PmInSe$_2$ (promethium indium selenide) (space group R$\bar{3}$m, No. 166) by r²SCAN (remark: 4f moments left out) => magnetization M 0.00 μB/atom
orthorhombic iron ditelluride by Boltzmann equation in r²SCAN => proportion of κ$_L$ due to wave-like phonon tunnelling at 300 K (Boltzmann equation, r2SCAN) 0.0 %, Tr(κ$_L$)/3 (r2SCAN, T = 300 K) 18.4 W/mK, κ$_{ph}$ anisotropy ratio (max/min, 300 K, r2SCAN-BTE) 1.11, minimum principal component of κ$_{ph}$(300 K) from the BTE at the r²SCAN level 17.52 W/mK, mean phonon Γ/ω at 300 K (r2SCAN BTE) 0.4 % [observed: thermal conductivity 3.36 W/(m K) (polycrystal, 300 K, measured total)]
intermetallic CsRbSn$_2$Bi$_2$ (space group P$\bar{6}$m2, No. 187) by r²SCAN+rVV10 => formation enthalpy -0.36 eV per atom
ThYCCl$_2$ (space group P3m1, No. 156) by r²SCAN+rVV10 => highest Drude plasma frequency along any direction 3.31 eV, mean plasma frequency ω$_p$,∥ parallel to the layers 3.31 eV
Sr$_7$W$_4$O$_{19}$ (strontium tungsten oxide) (space group C2/c, No. 15) by r²SCAN => calculated energy gap 3.44 eV
AuCu3-type In$_3$Th by r²SCAN => magnetization M 0.00 μB/atom
CaBeAs$_2$ (calcium beryllium arsenide) (space group I4/mmm, No. 139) by r²SCAN => total solar absorptance of a smooth, flat surface 50 %, plasmonic quality factor −ε$_1$/ε$_2$ at 633 nm 0.00, reflectance (633 nm) 46 %, visible light transmission (VLT) at 10 nm film thickness 70 %, ΔR between polarizations at 633 nm 25 points, mean interband contribution to Im ε between 800 and 2500 nm 5.6
BaNbO2N (space group Pmc21) by r²SCAN, of the electrons alone => birefringence magnitude 0.160, optical index n 2.446
YGe$_3$ (yttrium germanide) (space group Cmcm, No. 63) by r²SCAN+rVV10 => volume per atom 20.4 Å3/atom
intermetallic LiNiAl$_2$ (space group Fm$\bar{3}$m, No. 225) by GGA-PBEsol => phonon-limited resistivity along the most conductive direction at 300 K 4.93 micro-ohm cm, ratio of the largest to the smallest principal resistivity 1.00, phonon-limited electrical resistivity at 77 K from the Ziman formula 0.44 micro-ohm cm, temperature coefficient of the phonon-limited resistivity at 300 K 0.41 % per K, Drude scattering time τ at 300 K 21.2 fs, DFT-PBEsol intraband plasma frequency 6.84 eV
intermetallic Sr$_2$Mg$_{17}$ (space group R$\bar{3}$m, No. 166) by GGA-PBEsol => calculated energy gap 0.00 eV
PbTlTe$_2$Cl$_2$ (space group P$\bar{1}$, No. 2) by r²SCAN+rVV10, from the optical spectrum => free-carrier plasma frequency ω$_p$ 5.20 eV